Simulation summary

[PBEsol] As2MoNb [P21/m, No. 11] (remark: doubtful: it includes the strain energy of another functional's geometry): formation energy = -0.5 eV per atom
[HSE03] ordered In0.5Al0.25Ga0.25P0.5As0.5 [Pm, No. 6], superlattice period 3 + 3: calculated band gap = 1.0 eV
[PBEsol] AuCuPd [P2/c, No. 13], superlattice period 2 + 2: density = 14.01 g/cm³, mean distance to the nearest neighbour = 2.629 Å, lattice constant a = 6.624 Å, lattice constant b = 5.514 Å, lattice constant c = 4.765 Å, β of the conventional cell = 90.36 °
[PBE] BiGaSb2Se6 [P1, No. 1], superlattice period 2 + 2: volume = 31 Å³ per atom
[r²SCAN] Bi2SeTe2, sheet: ionization energy = 5.6 eV
[PBEsol] ordered Mg0.5Zn0.5O [P3m1, No. 156]: volume = 12 Å³ per atom
[PBE] ordered Ga0.5Al0.5Sb0.5As0.5 [Cm, No. 8], superlattice period 4 + 4 (remark: doubtful): electron effective mass = 0.15 electron masses
[PBEsol] AgGaSeTe [P3m1, No. 156]: volume = 22 Å³ per atom
[PET-OMat-S (machine-learned potential)] LiTaS3 [R3c]: formation energy = -1.0 eV per atom
[r2SCAN+D3(BJ)] BiSbSe3, sheet, two layers, parallel, Se over Sb (remark: doubtful): ionization energy = 5.6 eV
[PBE] Al4Co2IrNi [P4/mmm, No. 123], superlattice period 2 + 2 (remark: doubtful: it includes the strain energy of another functional's geometry): formation energy = -0.7 eV per atom
[SevenNet-l3i5 (machine-learned potential)] ordered K0.5Na0.5Ta0.5Nb0.5O3 [R3, No. 146], superlattice period 2 + 2: volume = 13 Å³ per atom
[PBE+D3(BJ)] S4SnV [P2/m, No. 10]: calculated band gap = 0.0 eV
[vdW-DF-C09] Co2Ge2La [I4/mmm, No. 139]: density of states within about 0.4 eV of the Fermi level = 0.870 states/eV per atom
[PBE] ordered Ta0.5Nb0.5C [P-6m2, No. 187]: volume = 12 Å³ per atom
[PBE] As2Co2Sr [I4/mmm, No. 139]: lattice constant a = 3.979 Å, lattice constant c = 11.61 Å, density = 6.418 g/cm³, mean distance to the nearest neighbour = 2.520 Å, mean distance from As to its 4 nearest neighbours = 2.330 Å; vs experimental value: a = 3.947, c = 11.773 Å (ThCr2Si2-type body-centred tetragonal, diffraction)